Calculated properties

rocksalt EuSe was studied in HSEsol, where its calculated minimum direct band gap equals 0.94 eV.
MgTa₂O₆ (magnesium tantalum oxide) in No. 136 was studied in PBEsol, where its calculated bandgap energy equals 2.9 eV. Experiment gives it an optical gap of 4.28 eV (at an unstated temperature, from the absorption edge in transmission, on a single crystal).